DFT results

crystal & symmetry & system & functional & remark & result & measured \\
\hline
rhombohedral AlO₃Sc & R3m, rhombohedral & - & a hybrid's calculation of manganese's light (HSE06 ΔSCF on r²SCAN+U's structure, scaled to measurement) & - & ²E → ⁴A₂ transition energy of Mn⁴⁺ 1.94 eV & - \\
cubic Ca₃Mg & Pm3̄m, cubic & - & DFT-PBE & - & volume per atom 36.5 Å3/atom & - \\
trigonal O₉Sb₄Tl₂ & P3, trigonal & - & DFT-HSE06 & - & calculated direct gap Eg^dir 3.28 eV & - \\
tetragonal CsGeIr & P4/nmm, tetragonal & - & DFT-PBE & - & formation energy from the elements -0.27 eV/atom & - \\
monoclinic ClNbO₂ & P2₁/m, monoclinic & - & r²SCAN+D4 & - & magnetic moment per atom 0.00 Bohr magnetons per atom & - \\
cubic Ba₂O₆SbTa & Fm3̄m, cubic & - & DFT-r2SCAN & - & volume per atom 15.5 Å3/atom & - \\
hexagonal Al₂O₉Se₃ & P6₃/m, hexagonal & - & DFT-HSE06 & - & calculated band gap 6.37 eV & - \\
BaBe2Si2O7 & Pmn21 & (010) surface & DFT-r2SCAN & - & valence band maximum below the vacuum level 6.39 eV & - \\
orthorhombic GeS & Pnma, orthorhombic & (100) facet & r²SCAN+rVV10 & - & E_vac − E_CBM (semilocal DFT) 3.67 eV; ionization energy (IE) calculated with a semilocal XC functional 4.96 eV & GeS (Pnma): electron affinity 4.11 eV (photoemission ionisation energy minus band gap); GeS (orthorhombic layered, Pnma): ionisation energy 5.74 eV (XPS) \\
monoclinic CdF₄Pb & P2/c, monoclinic & - & DFT-r2SCAN & - & ρ_calc 6.90 g/cm3; ΔE vs. competing phases 19 meV atom⁻¹; E_coh 3.74 eV/atom & - \\
CeOSe & P4/nmm & - & DFT-r2SCAN & - & calculated band gap 0.15 eV & - \\
GaAs with 1.5×10¹⁴ cm⁻³ Hg at +0.6% strain & - & - & effective-mass theory with HSE06 parameters and dopant level & the next with an even envelope & separation from the next energy level 24.1 meV & - \\